First-principles data

cubic Ca3Ga [Fm-3m, No. 225]
functional: DFT-r2SCAN
cell volume per atom: 30.3 Å3/atom

monoclinic BaGa2O4 [Cc, No. 9]
functional: DFT-PBE
orientationally averaged effective hole mass (harmonic average): 1.412 m_e

orthorhombic ZrTiO4 [Cmmm, No. 65], ε_biax = +1% in the (001) plane
functional: GW (G0W0@PBEsol)
calculated lowest direct band-gap energy E_dir: 3.681 eV
experiment: unstrained ZrTiO4 (alloy, Pbcn): band gap = 3.65 eV (diffuse reflectance at room temperature)

monoclinic YIn2N3 [C2/c, No. 15], ε_biax = -3% in the (001) plane
functional: PET-MAD-S 1.6 (machine-learned potential)
cell volume per atom: 12.7 Å3/atom

trigonal NbPBr [P3m1, No. 156], constrained to the NbAsBr lattice
functional: rev-vdW-DF2
DOS within ~0.2 eV of E_F: 1.312 states/eV per atom
⟨v_F⟩: 1.873 10⁵ m/s

hexagonal Cu2InAlO4 [P-6m2, No. 187], uniaxially strained by +2% along [0001]
functional: DFT-PBEsol
cell volume per atom: 11.8 Å3/atom

orthorhombic AgLiTa2S6 [Cmmm, No. 65]
functional: DFT-PBEsol
DOS within ~0.2 eV of E_F: 0.205 states/eV per atom

tetragonal HfSnSi2O8 [I-4m2, No. 119], ε_biax = -2% in the (110) plane
functional: DFT-PBEsol
ε_zz (z normal to the (110) plane): 2.435 %